Calculations on In2CH2 (P-3m1) with GGA-PBEsol yield a volume of 16.6 Å³ per atom.
Calculations on InNbO4 (F-43m) with GGA-PBEsol yield a volume of 29.3 Å³ per atom. In experiments on InNbO4 (P2/c), the volume is 11.96 Å³/atom (diffraction).